DFT results

* ordered AlP0.8As0.2 [R3m]: PET-MAD-S 1.6 (machine-learned potential) cell volume per atom 21.0 Å^3/atom
* cubic SrRuO3 [Pm-3m], under an applied pressure of 10 GPa: r²SCAN (remark: doubtful) cell volume per atom 11.7 Å^3/atom; vs experiment: SrRuO3 (Pnma) at ambient pressure: volume = 12.08 Å³/atom (diffraction)
* WN [P63/mmc]: PET-OMAD-S (machine-learned potential) cell volume per atom 10.0 Å^3/atom; vs experiment: WN (P-6m2): volume = 10.23 Å³/atom (diffraction)
* PtNiSi2 [Pmn21], -1.5% uniaxial strain along [010]: vdW-DF-cx cell volume per atom 13.7 Å^3/atom
* B2 FeSi: LAK cell volume per atom 10.3 Å^3/atom
* ordered AlP0.75As0.25 [Amm2]: GFN1-xTB (tight binding) cell volume per atom 21.4 Å^3/atom
* α-CsCl [Pm-3m], +0.75% biaxial strain in the (001) plane: PBEsol cell volume per atom 34.1 Å^3/atom; vs experiment: unstrained CsCl (Pm-3m): volume = 35.04 Å³/atom (diffraction)
* ordered Cd0.8Zn0.2O [R-3m]: SevenNet-l3i5 (machine-learned potential) cell volume per atom 13.0 Å^3/atom
* LiBiO2 [P4mm]: PBE+D3(BJ) cell volume per atom 13.8 Å^3/atom; vs experiment: LiBiO2 (Ibam): volume = 14.51 Å³/atom (diffraction)
* Hf2TiIrSi4 [Pm]: r²SCAN cell volume per atom 15.6 Å^3/atom
* ZnGeN2 [R3m], uniaxially strained by -1% along [0001]: PET-OMAD-S+D3(BJ) (machine-learned potential) cell volume per atom 11.2 Å^3/atom; vs experiment: unstrained ZnGeN2 (Pna21): volume = 11.40 Å³/atom (diffraction)
* InGaO3 [Pm-3m]: r²SCAN cell volume per atom 11.0 Å^3/atom; vs experiment: InGaO3 (P63/mmc): volume = 11.42 Å³/atom (diffraction)
* ordered NiGe0.5Si0.5 [P4/mmm]: PBE cell volume per atom 12.7 Å^3/atom
* ordered Sn0.25Ge0.5Si0.25 [Cm], R3m site ordering, fraction of unlike pairs = 75%: GFN1-xTB (tight binding) cell volume per atom 25.6 Å^3/atom
* Pb2ZrTiO6 [P4mm], uniaxially strained by +0.8% along [100]: PET-OMat-S (machine-learned potential) cell volume per atom 14.3 Å^3/atom
* NiAl4 [R-3m]: PBE cell volume per atom 14.9 Å^3/atom
* InTe [P63/mmc]: r2SCAN+rVV10 cell volume per atom 36.1 Å^3/atom; vs experiment: InTe (Fm-3m): volume = 29.22 Å³/atom (diffraction)
* Pt2Cu [I4/mmm]: MACE-MPA-0 (machine-learned potential) cell volume per atom 14.5 Å^3/atom
* B2NAs [R3m]: PET-MAD-S 1.6 (machine-learned potential) cell volume per atom 9.8 Å^3/atom
* AgAl3 [P4/mmm]: r²SCAN cell volume per atom 16.2 Å^3/atom
* ordered PtSi0.5Ge1.5 [Cm]: PBEsol cell volume per atom 19.5 Å^3/atom
* HgIn2Te4 [C2]: r²SCAN cell volume per atom 36.3 Å^3/atom; vs experiment: HgIn2Te4 (I-4): volume = 33.81 Å³/atom (diffraction)
* MgZn2Te3 [Cm], uniaxially strained by +1% along [100]: r²SCAN cell volume per atom 30.4 Å^3/atom
* MgZnSSe [R3m]: PBE cell volume per atom 23.4 Å^3/atom